Simulation summary

SnHfO₄ [No. 119] by SevenNet-0 (machine-learned potential) => volume per atom 14 Å^3/atom
Rb₂SCl₄Br₂ [No. 139] by PET-OMat-S+D3(BJ) (machine-learned potential) => volume per atom 29 Å^3/atom
titanium (Ti) [No. 166] by PET-OMAD-S (machine-learned potential) => volume per atom 17 Å^3/atom; vs experiment: Ti (P63/mmc): volume 17.66 Å³/atom (diffraction)
Ni₆CoFe [No. 63], +1% (010) biaxial strain by MEAM (force field) => volume per atom 11 Å^3/atom
TiMoRuCo3 [R3m] by PBEsol => volume per atom 12 Å^3/atom
SnIn₂SrO₆ [No. 148], +1% (0001) biaxial strain by SevenNet-l3i5 (machine-learned potential) => volume per atom 16 Å^3/atom
Cs2NaYbCl6 [Fm-3m] by r2SCAN => volume per atom 30 Å^3/atom
Ta₂LiNaO₆ [No. 146], R3-type order, 23% pairs of dissimilar atoms by SevenNet-l3i5+D3(BJ) (machine-learned potential) => volume per atom 12 Å^3/atom
Fe₄As₃PSe₄ [No. 1], P1-type order, 40% pairs of dissimilar atoms by r2SCAN => volume per atom 15 Å^3/atom
hafnium diselenide (HfSe₂) [No. 166] by r2SCAN+D3(BJ) => volume per atom 26 Å^3/atom
Zr₄C₂NO [No. 10] by r2SCAN => volume per atom 13 Å^3/atom
In₄NP₂Sb [No. 156], P3m1-type order, 40% pairs of dissimilar atoms by r2SCAN => volume per atom 25 Å^3/atom
FeCo [No. 12], +1.5% (001) biaxial strain by EAM (force field) (remark: doubtful: this method may have relaxed the cell to another structure than the given one) => volume per atom 11 Å^3/atom; vs experiment: unstrained FeCo (Pm-3m): volume 11.66 Å³/atom (diffraction)
Zr₆GeBi₂ [No. 189], P6̄2m-type order, 42% pairs of dissimilar atoms by MACE-MPA-0 (machine-learned potential) => volume per atom 23 Å^3/atom
ZrCuLa₃S₇ [No. 173], +2.4% (101̄0) biaxial strain by r2SCAN => volume per atom 25 Å^3/atom
PtSSe [No. 156], -3% (0001) biaxial strain by r2SCAN+rVV10 => volume per atom 20 Å^3/atom
Sn₃Au₃CuAg [No. 156], +1.5% (101̄0) biaxial strain by PBEsol => volume per atom 21 Å^3/atom
cubic double perovskite TaBiBa₂O₆ by PBEsol => volume per atom 16 Å^3/atom
LuRbO2 [R-3m] by PBEsol => volume per atom 18 Å^3/atom; vs experiment: volume 15.98 Å³/atom (diffraction)
Sr2La2NiW2O12 [R-3m], at 10 GPa by r2SCAN => volume per atom 12 Å^3/atom
AcLi₂NaP₂ [No. 164], ε_[0001] = -0.8%, uniaxial by PET-OMat-S (machine-learned potential) => volume per atom 20 Å^3/atom
CoNiAl2 [P4/mmm] by r2SCAN => volume per atom 12 Å^3/atom
reidite (zirconium silicate) by r2SCAN => volume per atom 10 Å^3/atom; vs experiment: volume 9.81 Å³/atom (diffraction)
BaRh3Zn2 [P6/mmm], -3.6% biaxial strain in the (0001) plane by LDA => volume per atom 16 Å^3/atom
MoTa₂O₈ [No. 65] by LDA => volume per atom 13 Å^3/atom
YScGaN3 [Imm2] by r2SCAN => volume per atom 12 Å^3/atom
YAsS [No. 62] by PBEsol => volume per atom 20 Å^3/atom
MgNi₂AgSc₄ [No. 166] by r2SCAN+rVV10 => volume per atom 18 Å^3/atom
BiCu₂Ba₂As [No. 59] by PBEsol => volume per atom 27 Å^3/atom
TaMnPd6 [P4/mmm] by r2SCAN => volume per atom 15 Å^3/atom
RbAlSe2O8 [P-3m1], at 4 GPa by r2SCAN => volume per atom 14 Å^3/atom
Mo₂W₄Nb [No. 8] by SevenNet-0 (machine-learned potential) => volume per atom 16 Å^3/atom